Computed values

When SnGeSe2 [#74] is calculated with HSE, the calculated band gap is 0.0 eV.
When Mg7ZnO8 [R-3m] is calculated with HSE, the calculated band gap is 5.4 eV.
When C2H2Cl4 [#14] is calculated with PBEsol+D3(BJ), the calculated band gap is 5.1 eV.
When NpAsS [P4/nmm] is calculated with HISS, the calculated band gap is 0.0 eV.
When AlGa4In3P8 [#6] (under +2.25% shear between [100] and [010]) is calculated with HSE06@PBE, the calculated band gap is 1.8 eV.
We ran r²SCAN on B2Al6N4Sb3As [#8] and found that its calculated band gap is 0.0 eV.
When Nb4Hf [#12] is calculated with HSEsol, the calculated band gap is 0.0 eV.
When ZrNi4Sb [F-43m] (+1.2% biaxial strain in the (001) plane) is calculated with HSE, the calculated band gap is 0.0 eV.
When MgTiAu4 [Cmmm] is calculated with HSE, the calculated band gap is 0.0 eV.
We ran HSE on Co2NiCuAl4 [Amm2] and found that its calculated band gap is 0.0 eV.
We ran mTASK on Lu3O4Br [P4/mmm] and found that its calculated band gap is 3.7 eV.
When SnPbO3 [#227] (at 6 GPa) is calculated with HISS, the calculated band gap is 0.0 eV. Experiment gives SnPbO3 (Fd-3m) at ambient pressure a band gap of 2.8 eV (powder, UV-vis diffuse reflectance).
We ran HSE on beta-Ga2Se3 (under +3.6% shear between [100] and [010]) and found that its calculated band gap is 2.1 eV. When unstrained Ga2Se3 (β, Cc) is measured, the band gap is 1.98 eV (300 K, electrical).
We ran HLE17 on Hf2Ti2In [Pmmm] and found that its calculated band gap is 0.0 eV.
When MoCo2Cu [I4/mmm] is calculated with HSE, the calculated band gap is 0.0 eV.
When Mg2GeSe4 [#227] (biaxial ε∥ = +1.5%, (001) plane) is calculated with LC-ωPBE, the calculated band gap is 5.1 eV. Experimentally, unstrained Mg2GeSe4 (orthorhombic, Pnma) has a band gap of 2.02 eV (single crystal).